Calculated properties

Mo3NbS7Se [P3m1, no. 156] / PBE+D3(BJ) / mean density of states in a window of roughly ±0.4 eV centred on EF: 0.196 states/eV per atom
GeSiW [I4mm, no. 107] / PBEsol / bulk modulus B0: 213 GPa
NiPtW [Imm2, no. 44] / PBE / mean density of states in a window of roughly ±0.2 eV centred on EF: 0.577 states/eV per atom / Fermi-surface average of vF: 4.594 10⁵ m/s
yttrium monoaluminate [Imma, no. 74], substitutional Cd impurity at the Y site, on 1 of 8 sublattice sites / PET-MAD-S 1.6+D3(BJ) (machine-learned potential) / substitution energy: 7.33 eV
ordered Ga0.5Al0.5N [P3m1, no. 156], substitutional Pb impurity at the Al site (site 2 of 2), on 1 of 8 sublattice sites / PET-MAD-S 1.6 (machine-learned potential) / substitution energy: 5.84 eV
As7GaIn6 [P1, no. 1] / r²SCAN / computed HOMO-LUMO gap: 0.177 eV
PtSSe, sheet / PBEsol (remark: doubtful) / VBM depth below vacuum: 5.63 eV
(11-20)-oriented ordered Ge0.75Si0.25 surface [P3m1, no. 156], 8.0 Å film with H-terminated surfaces / PET-OMAD-S (machine-learned potential) / surface formation energy with respect to the bulk and H2 molecules: 0.273 J/m²
ordered Mo0.5W0.5Se2 [P-6m2, no. 187], neutral W antisite on the Mo site, 24 atoms per supercell, pure elements as reference / rev-vdW-DF2 / formation enthalpy: 0.38 eV
(11-20)-oriented ordered Mg0.5Zn0.5Se surface [R3m, no. 160], 6.1 Å thin film / PBEsol+D3(BJ) (remark: doubtful: it includes the strain energy of another functional's geometry) / surface energy σ: 0.69 J/m²
Mo2NbO8W [P1, no. 1] / PBE+D3(BJ) / enthalpy of formation: -2.01 eV per atom
(100)-oriented t-hafnium(IV) oxide surface, 3.6 Å thin film / HSE06@PBE / computed band gap Eg: 5.65 eV; vs observed: bulk HfO2 (phase not stated): band gap = 6.0 eV
(100)-oriented GaIn5Pt3 surface [I-4m2, no. 119], 9.1 Å thin film / PBE / mean nearest-neighbour distance: 2.696 Å / slab thickness between the outermost nuclei: 7.179 Å / closest atom–atom distance: 2.549 Å
C3Hf3NZr [Pmmm, no. 47], neutral C vacancy (next to 4 Hf and 2 Zr), 32 atoms per supercell, pure elements as reference / PET-OMat-S (machine-learned potential) / formation enthalpy: 1.66 eV
PdTa2S5Se [Cm] / PBE+D3(BJ) (remark: doubtful: the k-mesh, or the interpolation on it, may be too coarse) / mean density of states in a window of roughly ±0.2 eV centred on EF: 0.145 states/eV per atom
In5Sn [R32, no. 155], neutral O interstitial, (0001) biaxial strain ε = +2%, 24-atom cell, Sn-rich limit / SevenNet-l3i5 (machine-learned potential) / formation enthalpy: -2.01 eV
monoclinic AlGaO3 / PBE / electron effective mass m*: 0.31 mₑ
copper(I) gallium oxide [Pna21, no. 33], neutral Ga vacancy, 32-atom supercell / PBEsol / computed HOMO-LUMO gap: 0.000 eV
HfSSe, atomically thin sheet / SCAN (remark: doubtful) / VBM depth below vacuum: 6.88 eV
InO4ScZn [R3m, no. 160] / LDA / electron effective mass m*: 0.25 mₑ
Sn3GeO8 [P2/m], neutral Li interstitial, 24-atom cell / PBE / maximum host-atom displacement Δr_max: 0.260 Å
(11-20)-oriented C5Ge surface [P3m1, no. 156], 8.3 Å thin film / r²SCAN / mean nearest-neighbour distance: 1.567 Å / slab thickness between the outermost nuclei: 9.061 Å / closest atom–atom distance: 1.384 Å
ordered BeHf0.25Ti0.75Si [P2/m, no. 10], neutral C interstitial, 24-atom supercell / PW91 / mean density of states in a window of roughly ±0.4 eV centred on EF: 0.281 states/eV per atom
(001)-oriented dibismuth triselenide surface [Pnma, no. 62], 11.4 Å thin film / HSE06@PBE / VBM depth below vacuum: 5.75 eV
tetragonal lead(II) titanate [P4mm, no. 99] / r2SCAN+rVV10 (remark: doubtful: it relaxed to a cell whose proportions differ from the given one's by over 8%) / V/N: 12.7 Å³ per atom; vs observed: volume = 12.68 Å³/atom (298 K, diffraction)
hR6-calcium disilicide / PBE / mean density of states in a window of roughly ±0.4 eV centred on EF: 0.182 states/eV per atom
Sn3Ge2Si [P3m1] / PBE / enthalpy of formation: 0.14 eV per atom
TiSn3Se8 [P-3m1], neutral Cu interstitial, 36-atom cell, from the pure elements / PET-OMAD-S (machine-learned potential) (remark: doubtful: it includes the strain energy of another functional's geometry) / formation enthalpy: 0.03 eV
carbon [I41/amd, no. 141], substitutional Ga impurity, (001)-oriented, in-plane biaxial strain of -1%, 1 of 32 sites doped / PBEsol / lattice parameter a: 2.490 Å / unit-cell edge length c: 3.669 Å / ⟨dNN⟩ (dopant site, 4-fold coordination): 1.792 Å / atomic volume change ΔΩ/Ω0: 2.875 %
PbPTe3 [R-3], sheet, 2 layers / rev-vdW-DF2 / cleaving energy: 0.27 J/m²
ordered Mg0.5Cd0.5Cl2 [C2/m, no. 12], atomically thin sheet, 1 ML / r2SCAN+rVV10 / VBM depth below vacuum: 8.29 eV
C2CaCdO6 [R-3, no. 148] / SevenNet-0 (machine-learned potential) / V/N: 12.4 Å³ per atom